DFT results

| Crystal | Symmetry | Case | Method | Computed band gap [eV] | measured |
|---|---|---|---|---|---|
| Sc2Zn2Sn | C2/m | - | OFR2 | 0.00 | - |
| LiYS2 | I41/amd | - | DFT (PBEsol) | 1.79 | - |
| L10 FeNi (110) surface | - | 7.0 Å thin film | WC | 0.00 | - |
| F6 Na2 Th1 | No. 162 | - | r2SCAN-L | 7.04 | - |
| ordered KTe0.5Se1.5 (001) surface | No. 14 | 12.5 Å thin film | hybrid DFT (HSE06) | 2.74 | - |
| Al1 O4 W1 (110) surface | No. 12 | 14.5 Å thin film | HSE03 | 1.75 | - |
| ordered Cd0.8Hg0.2Se (100) surface | No. 119 | 4.3 Å thin film | HSEsol | 2.46 | - |
| Ca1 Ir1 Y1 | - | (110) surface slab, approximately 7 Å thick, with Mg on the outermost Ca sites | N12-SX | 0.00 | - |
| Co4 Cu1 Sc5 | No. 123 | - | HSE12s | 0.00 | - |
| InAlSe3 | R3m | sheet, 1 layer | HSE06+D3(BJ) | 1.67 | - |
| Ge1 Si2 (100) surface | No. 11 | H-passivated thin film, t = 11.0 Å | r2SCAN+rVV10 | 1.36 | - |
| Ag1 Ba1 Bi1 Te3 | No. 11 | - | hybrid DFT (HSE06) | 1.26 | - |
| ScPO3 | R3m | - | DFT (r2SCAN) | 3.90 | - |
| Ge2 Ni6 Si1 (10-10) surface | No. 189 | 16.7 Å thin film | DFT (PBEsol) | 0.00 | - |
| Ag1 Lu1 Sn1 | No. 186 | - | SOGGA | 0.00 | - |
| Ca3 Sr4 | - | (110) surface slab, around 10 Å thick, {110} surface in the parent cubic setting, substitutional Ba on the outermost Ca sites | DFT (r2SCAN) | 0.00 | - |
| Pt2 W1 (001) surface | No. 63 | 11.3 Å thin film | hybrid DFT (HSE06) | 0.00 | - |
| Nb3 S4 | No. 164 | nanosheet, 2 monolayers | DFT (LDA) | 0.00 | bulk Nb3 S4 (P63/m): band gap 0 eV (a metal, no gap) |
| Au2 Bi1 Mg1 (110) surface | No. 123 | 12.1 Å thin film | BEEF-vdW | 0.00 | - |
| MgAl2S4 | I-42m | - | DD-r2SCANH | 4.82 | MgAl2S4 (Pnma): band gap 4.33 eV (single crystal, 13 K, optical absorption) |
| Mo1 O6 Ti1 V1 (100) surface | No. 102 | 7.0 Å thin film | hybrid DFT (HSE06) | 1.22 | - |
| C2 Nb5 (001) surface | No. 15 | 13.6 Å thin film | hybrid DFT (HSE06) | 0.00 | - |
| ordered Cr2In0.5Al0.5C | No. 187 | - | DFT (r2SCAN) | 0.00 | - |
| B3N2As | I-4m2 | (100) surface, 7.1 Å film | LAK | 0.00 | - |